DFT results

When the titanium nickel silicide TiNiSi4 [P2/c, #13] is calculated with r2SCAN (remark: doubtful: it includes the strain energy of another functional's geometry), the heat of formation is -0.2 eV per atom.

Experiment gives BiScO3 (C2) at ambient pressure a volume of 13.73 Å³/atom (diffraction). We ran MACE-MPA-0 (machine-learned potential) on the bismuth scandium oxide BiScO3 [P4mm, #99] (16 GPa) and found that its atomic volume is 13 A^3/atom.

When Ni2ReSn [Fm-3m] is calculated with PBE, the atomic volume is 14 A^3/atom.

We ran MS2 on the zirconium iron boride Zr2FeB2 [P4/mbm, #127] (+3.6% [001]/[100] shear strain) and found that its average DOS within approximately ±0.2 eV of the Fermi level is 0.192 states/eV per atom and its maximum spin magnetic moment on a single atom is 0.047 μ_B.

When Hg5S4Se [Immm] is calculated with SCAN (remark: doubtful), the average DOS within approximately ±0.2 eV of the Fermi level is 0.377 states/eV per atom.

We ran PBE on the lead titanium niobium oxide Pb2TiNbO6 [P4/mmm, #123] (5 GPa) and found that its volumetric change is -2.706 %.

When a two-dimensional (2D) nanosheet of molybdenum selenide MoSe2 (in-plane ε_xx = ε_yy = +3%) is calculated with PBE, the electron affinity χ is 4.3 eV.

Measurements on KFeF3 (Pm-3m) find an ordered moment of 4.42 μB (for Fe). When KFeF3 [Pm-3m] is calculated with PBE (remark: not the ground state), the maximum spin magnetic moment on a single atom is 3.355 μ_B.